Computed values

CuPtRuTi (space group Pmmm); MACE-MPA-0 (machine-learned potential) (remark: without LO-TO splitting); highest zone-center phonon frequency: 226 cm-1
InLa7 (space group Fm-3m); HISS; Poisson's ratio (Hill average): 0.309; longitudinal speed of sound in a polycrystal: 2.662 km/s; transverse speed of sound in a polycrystal: 1.400 km/s; elastic Debye temperature: 140.7 K
WZnO4 (space group C2/c); rVV10; lowest optical phonon at the zone centre (negative if imaginary): 63.16 cm⁻¹
CuTi2B2 (space group P4/mbm); SevenNet-0 (machine-learned potential); elastic constant C44: 131.7 GPa; Poisson's ratio (Hill average): 0.296; longitudinal speed of sound in a polycrystal: 7.502 km/s; transverse speed of sound in a polycrystal: 4.040 km/s; elastic Debye temperature: 606.6 K
Ir2VTaO8 (space group Immm), biaxial ε_∥ = -1%, (001) plane; r²SCAN (remark: without LO-TO splitting); highest zone-center phonon frequency: 852 cm-1
Ta2MgO6 (space group C2/m); HISS+SOC; calculated band gap: 7.05 eV; vs lab value: Ta2MgO6 (P42/mnm): band gap = 4.28 eV (absorption edge in optical transmission)
IrSrGe3 (space group I4mm); r²SCAN; phonon-limited resistivity at 300 K: 27.8 μΩ cm
ordered Sn0.6Si0.3Ge0.1 (space group R3m), uniaxially strained by -1% along [11-20]; PBEsol; energy relative to the unstrained cell: 0.764 meV/atom; uniaxial stress, positive in tension: -0.795 GPa